| compound | space group | system | functional | remark | result | measured |
|---|---|---|---|---|---|---|
| NbMoRuCo | Pmmm | - | GGA-PBEsol | - | D(E) averaged from about 0.2 eV below to about 0.2 eV above EF 1.068 states/eV per atom; average electron speed at the Fermi level 4.496 10⁵ m/s | - |
| Ta3Mo5 | Pmmm | - | GGA-PBEsol | - | D(E) averaged from about 0.2 eV below to about 0.2 eV above EF 0.536 states/eV per atom | - |
| tungsten | - | - | r2SCAN meta-GGA | - | D(E) averaged from about 0.2 eV below to about 0.2 eV above EF 0.391 states/eV per atom; average electron speed at the Fermi level 8.649 10⁵ m/s; modulus of rigidity (Hill average) 158.4 GPa; aggregate Young's modulus Y (VRH) 410.0 GPa; C11 569.2 GPa; C12 213.0 GPa | shear modulus 160 GPa (isotropic-solid value), Young's modulus 405 GPa (wire), C11 501 GPa (bcc), C12 204.5 GPa (single crystal, 300 K, adiabatic) |
| AgCo2 | P-3m1 | - | vdW-DF-cx | - | D(E) averaged from about 0.2 eV below to about 0.2 eV above EF 0.697 states/eV per atom; average electron speed at the Fermi level 4.086 10⁵ m/s; spin polarization near EF -53.88 %; largest local magnetic moment (spin contribution) 1.655 μB | - |
| Ag4CuInSn2 | Pm | -1% biaxial strain in the (010) plane | GGA-PBE | - | D(E) averaged from about 0.2 eV below to about 0.2 eV above EF 0.316 states/eV per atom; mean in-plane normal stress in the tension-positive convention -0.732 GPa | - |
| Fe3Si | Fm-3m | at 20 GPa | WC | - | D(E) averaged from about 0.2 eV below to about 0.2 eV above EF 0.910 states/eV per atom; average electron speed at the Fermi level 1.701 10⁵ m/s; spin polarization near EF 43.21 %; largest local magnetic moment (spin contribution) 2.377 μB | Fe3Si (Fm-3m) at ambient pressure: ordered moment 2.4 μB (for Fe) |
| Co5Pd | R32 | uniaxial strain ε = -1% along [1-100] | SCAN | - | D(E) averaged from about 0.2 eV below to about 0.2 eV above EF 0.707 states/eV per atom; spin polarization near EF -65.46 %; largest local magnetic moment (spin contribution) 1.898 μB | - |
| Ni2TaSi | P4mm | - | GGA-PBE | - | D(E) averaged from about 0.2 eV below to about 0.2 eV above EF 0.743 states/eV per atom; average electron speed at the Fermi level 3.544 10⁵ m/s; modulus of rigidity (Hill average) 39.64 GPa; aggregate Young's modulus Y (VRH) 111.5 GPa; Poisson's ratio (Voigt–Reuss–Hill average) 0.406; aggregate compressional wave velocity VP 4.874 km s⁻¹ | - |
| FeNiBP | Pm | at 2 GPa | DFT-LDA | - | D(E) averaged from about 0.2 eV below to about 0.2 eV above EF 0.582 states/eV per atom | - |
| L12 LuAl3 | Pm-3m | - | GGA-PBEsol | - | D(E) averaged from about 0.2 eV below to about 0.2 eV above EF 0.325 states/eV per atom; modulus of rigidity (Hill average) 69.95 GPa; aggregate Young's modulus Y (VRH) 165.1 GPa; C11 174.6 GPa; C12 41.67 GPa; C44 72.35 GPa | - |
| Nb2W3C2N3 | Pm | +3% biaxial strain in the (010) plane | GGA-PBEsol | - | D(E) averaged from about 0.2 eV below to about 0.2 eV above EF 0.165 states/eV per atom | - |
| ZnSiN2 | P-6m2 | - | DFT-LDA | - | D(E) averaged from about 0.2 eV below to about 0.2 eV above EF 0.376 states/eV per atom | - |
| SrNbO2Se | P4/mmm | external pressure of 15 GPa | AM05 | doubtful | D(E) averaged from about 0.2 eV below to about 0.2 eV above EF 0.266 states/eV per atom | - |
| rock-salt lutetium nitride | - | - | PBEsol+SOC | - | D(E) averaged from about 0.2 eV below to about 0.2 eV above EF 0.041 states/eV per atom | - |
| AuAg2In | Fm-3m | - | GGA-PBE | - | D(E) averaged from about 0.2 eV below to about 0.2 eV above EF 0.280 states/eV per atom; average electron speed at the Fermi level 12.85 10⁵ m/s; C11 79.42 GPa; C12 91.20 GPa; C44 43.57 GPa | - |
| FeCoPt | C2/m | +2% biaxial strain in the (100) plane | rSCAN | - | D(E) averaged from about 0.2 eV below to about 0.2 eV above EF 0.763 states/eV per atom; spin polarization near EF -64.50 %; largest local magnetic moment (spin contribution) 3.062 μB | - |